NaY7C4 (P-6m2) by r2SCAN → density 4.06 g/cm³, cohesive energy 5.37 eV/atom, states at Fermi level 0.305 per eV per atom
CuMg(OH)4 (P-1) by r2SCAN+U+rVV10 → energy of formation -1.43 eV per atom
AgReO4 (I41/a) by r2SCAN → bulk modulus 48 GPa [experimental value: bulk modulus = 31 GPa]
MgZnAl2As2Te2 (P-421m) by HSE06 → computed least direct gap 2.39 eV, computed band gap with spin-orbit coupling 2.21 eV
NaScS2 (R-3m) by r2SCAN → energy of formation -2.02 eV per atom
Pt6SnBi (I4/mmm) by r2SCAN → energy of formation -0.24 eV per atom
Zr9Ta7N24 (R3) by r2SCAN → shear modulus 111 GPa, Young's modulus 291 GPa
V2WRe4Al (I4/mmm), (1 0 2) surface plane by r2SCAN → surface energy 3.49 J/m²
KLaF4 (P-6) by r2SCAN → computed least direct gap 7.19 eV
LuNb3O6 (P6322) by r2SCAN → shear modulus 115 GPa, Young's modulus 281 GPa
BeGaAlSbAsTe (P3m1) by r2SCAN+rVV10 → density 4.84 g/cm³, cohesive energy 3.54 eV/atom
Pt2NiGa (P4/mmm) by r2SCAN → bulk modulus 223 GPa
CuAl3P2Se2 (P-4m2) by r2SCAN → density 3.59 g/cm³, energy above competing phases 6 meV/atom, cohesive energy 4.06 eV/atom
Li3Ag14IBr18 (P31m) by HSE06 → computed least direct gap 0.78 eV
Cd2TiTe4 (I-4) by r2SCAN+rVV10 → volume 33.7 Å³ per atom
LaInN2 (Pnma), interstitial Cu atom by r2SCAN (remark: may include the filling of a band) → binding energy of one added Cu atom -3.40 eV
Rb2AsSe2 (P21/c) by HSE06+D3 → computed least direct gap 2.65 eV, computed band gap with spin-orbit coupling 2.62 eV, density 3.87 g/cm³, energy above competing phases 32 meV/atom
ScHf5Pd16Si7 (I4mm), (1 1 1) surface plane by r2SCAN → surface energy 1.86 J/m²
Hf3SnO8 (C2/c) by r2SCAN → volume 12.1 Å³ per atom
TbMnSi (P4/nmm) by r2SCAN (remark: 4f moments left out) → largest atomic moment 3.60 μB, magnetisation 0.00 T, size of the spin polarisation at Fermi level 0.00 %, lead of parallel spins over the best other order -177 meV per magnetic atom [experimental value: ordered moment = 8.45 μB (for Tb, 2 K, neutron powder diffraction)]
Ga2Si2O7 (C2/m) by HSE06 → volume 10.4 Å³ per atom
Ni4Ga3Si (R3) by r2SCAN → energy of formation -0.43 eV per atom
B2 rubidium fluoride by r2SCAN → electronic permittivity by r2SCAN 2.28 [experimental value: RbF (Fm-3m): electronic permittivity = 1.93 (293 K)]
BaLaSiN3 (Cmce) by r2SCAN → volume 15.9 Å³ per atom